Calculated properties

Calculations on Sn2TiO4 (P4_2/mbc) with optPBE-vdW yield a calculated largest gap near E_F of 1.187 eV and a calculated HOMO-LUMO energy gap ΔE_HL of 1.187 eV. Experimentally, Sn2TiO4 (P42/mbc) has an optical gap of 1.5 eV (roughly, the onset of the photovoltage, at an unstated temperature, by surface photovoltage spectroscopy, on a powder).
With r2SCAN, we obtain for a neutral Pb antisite on the Na site in NaIrPb2O6 (R3) (40 atoms per supercell) a DOS within ~0.4 eV of E_F of 0.358 states/eV per atom.
With HSE06, we obtain for a neutral Mg interstitial in MgIn2Se4 (Fd-3m) (28-atom cell) a calculated largest gap near E_F of 0.887 eV and a calculated HOMO-LUMO energy gap ΔE_HL of 0.000 eV.
Calculations on the Ca3Pt4Ga2(110) surface (C2/m) (film thickness 7.8 Å) with r2SCAN yield a work function φ of 3.35 eV.